Computed values

Calculations on FeCoNi (I4mm) with LDA yield a net magnetization of 1.59 μB per atom. Experimentally, Fe0.333Co0.333Ni0.333 (alloy, Fm-3m) has a saturation moment per atom of 1.702 μB (5 K, SQUID magnetometry).